First-principles data

Q: What does CAM-B3LYP give for ordered Cs₀.₅K₀.₅F in R3̄m, #166 (on the lattice of RbKF2)?
A: The computed smallest valence-to-conduction band gap at the same k-point is 11.30 eV.

Task: estimate the EV93 result for GaSr₂PO₆ in Fm3̄m, #225.
Answer: computed smallest valence-to-conduction band gap at the same k-point 1.373 eV

Q: What does DFT (PBEsol) give for CuPt-ordered Ga2PAs in R3m (+0.5% biaxial strain in the (0001) plane)?
A: The computed smallest valence-to-conduction band gap at the same k-point is 0.894 eV.
Experiment gives GaP0.5As0.5 (alloy, F-43m) a smallest direct gap of 2.04 eV (polycrystal, 1e+17 carriers per cm³, 300 K, electroreflectance).

Task: estimate the HSE12s result for BaGeAs₂O₈ in C2/m, #12 (-3% biaxial strain in the (001) plane, other dimensions held).
Answer: computed smallest valence-to-conduction band gap at the same k-point 5.766 eV

Q: What does DD-RSH-CAM give for AlN in P4₂/mnm, #136 (-3% uniaxial strain along [110])?
A: The computed smallest valence-to-conduction band gap at the same k-point is 6.126 eV.
Experiment gives AlN (F-43m) a smallest direct gap of 5.93 eV (film, spectroscopic ellipsometry).

Task: estimate the DFT (LDA) result for BeZn3Te4 in P-43m (+0.75% biaxial strain in the (111) plane).
Answer: computed smallest valence-to-conduction band gap at the same k-point 1.431 eV

Q: What does PBEsol+D3(BJ) give for CaClI in C2/m, #12 (+3% uniaxial strain along [001], other dimensions held)?
A: The computed smallest valence-to-conduction band gap at the same k-point is 4.097 eV.

Task: estimate the hybrid DFT (HSE06) result for ordered GaP₀.₄Sb₀.₆ in I4̄m2, #119 (on the lattice of Al5P2Sb3).
Answer: computed smallest valence-to-conduction band gap at the same k-point 0.772 eV
As measured, GaP0.4Sb0.6 (alloy, zinc blende, F-43m) has a band gap of 1.04 eV (film, 300 K, spectroscopic ellipsometry).

Task: estimate the HISS+SOC result for stannite-type HgCu₂SiTe₄ (+3% biaxial strain in the (110) plane).
Answer: computed smallest valence-to-conduction band gap at the same k-point 0.795 eV, strain energy 15.79 meV/atom and average in-plane normal stress (+ tensile, − compressive) 2.914 GPa

Task: estimate the hybrid DFT (HSE06) result for ZnMg₅O₆ in P6̄m2, #187.
Answer: computed smallest valence-to-conduction band gap at the same k-point 4.623 eV

Q: What does DD-RSH-CAM+SOC give for ordered Zn₀.₂₅Cd₀.₇₅Te in P3m1, #156?
A: The computed smallest valence-to-conduction band gap at the same k-point is 1.585 eV.

Task: estimate the DFT (LDA) result for CdAs₂ in I4₁22, #98.
Answer: computed smallest valence-to-conduction band gap at the same k-point 0.815 eV

Q: What does hybrid DFT (HSE06) give for LiNa₃Cs₂F₆ in C2, #5?
A: The computed smallest valence-to-conduction band gap at the same k-point is 8.121 eV.

Q: What does DFT (PBEsol) give for Li₂KSeCl in I4mm, #107?
A: The computed smallest valence-to-conduction band gap at the same k-point is 2.821 eV.

Q: What does hybrid DFT (HSE06) give for HgBa₂O₂Cl₂ in C2/m, #12?
A: The computed smallest valence-to-conduction band gap at the same k-point is 5.544 eV.

Task: estimate the PBEsol0 result for Zn₃MgSe₂Te₂ in P3m1, #156 (-1.2% biaxial strain in the (0001) plane).
Answer: computed smallest valence-to-conduction band gap at the same k-point 2.204 eV

Q: What does HSE06+D3(BJ) give for SOF₂ in P1, #1?
A: The computed smallest valence-to-conduction band gap at the same k-point is 7.205 eV.

Task: estimate the hybrid DFT (HSE06) result for Al₆BP₇ in R3m, #160.
Answer: computed smallest valence-to-conduction band gap at the same k-point 1.822 eV and harmonic average of the effective mass of holes over crystal directions 0.387 mₑ

Q: What does DFT (PBEsol) give for Be₃Mg₂S₂Se₃ in R3m, #160?
A: The computed smallest valence-to-conduction band gap at the same k-point is 2.454 eV.

Task: estimate the rSCAN result for ZrGeO₄ in I4̄m2, #119.
Answer: computed smallest valence-to-conduction band gap at the same k-point 3.886 eV

Task: estimate the DFT (PBEsol) result for Bi₂Li₂O₂SSe in P4mm, #99.
Answer: computed smallest valence-to-conduction band gap at the same k-point 1.444 eV

Task: estimate the hybrid DFT (HSE06) result for AuRb₃Br₂ in Immm, #71 (on the lattice of Rb3AuI2).
Answer: computed smallest valence-to-conduction band gap at the same k-point 3.878 eV

Q: What does hybrid DFT (HSE06) give for CdAg₂SiSe₃Te in Cm, #8 (+3% biaxial strain in the (100) plane)?
A: The computed smallest valence-to-conduction band gap at the same k-point is 1.242 eV, the strain energy is 11.47 meV/atom and the average in-plane normal stress (+ tensile, − compressive) is 2.215 GPa.

Task: estimate the hybrid DFT (HSE06) result for ordered Si₀.₅Sn₀.₅ in P6̄m2, #187 (+2% biaxial strain in the (0001) plane, other dimensions held).
Answer: computed smallest valence-to-conduction band gap at the same k-point 0.459 eV